Task: estimate the hybrid DFT (HSE06) result for hexagonal Cs₂AgAuTe₂ [P6̄m2].
Answer: calculated E_g (direct) 0.151 eV, shear modulus (VRH average) 14.63 GPa, Hill Young's modulus E_H 36.88 GPa, elastic stiffness coefficient c11 63.72 GPa, elastic stiffness coefficient c12 27.87 GPa and elastic stiffness coefficient c13 9.23 GPa

Task: estimate the WC result for rhombohedral CsAlC₂S₆ [R3̄].
Answer: calculated E_g (direct) 1.063 eV

Q: What does TM give for scheelite LaNbO₄ (+1.6% equibiaxial strain in (001))?
A: The calculated E_g (direct) is 4.244 eV.
Measurements on unstrained LaNbO4 (monoclinic fergusonite, C2/c) find a band gap of 4.35 eV (powder, UV-vis diffuse reflectance).

Q: What does r2SCANh give for HgSe [Pnma]?
A: The calculated E_g (direct) is 0.907 eV.
Experimentally, HgSe (F-43m) has a band gap of 0.0 eV (zero-gap material).

Q: What does QSGW give for CaSnF6 [P312] (at 4 GPa)?
A: The calculated E_g (direct) is 12.01 eV.

Q: What does DFT (PBEsol) give for orthorhombic TiSiO₄ [Cmmm] (at p = 5 GPa)?
A: The calculated E_g (direct) is 1.078 eV.

Q: What does HSE06+D3(BJ) give for monoclinic Ti₂Pt₂S₃Se₅ [Pm] (uniaxial strain ∥ [001]: +2.25%) (remark: doubtful)?
A: The calculated E_g (direct) is 0.237 eV.

Q: What does WC give for tetragonal ScNaF₄ [P4/mmm]?
A: The calculated E_g (direct) is 5.429 eV.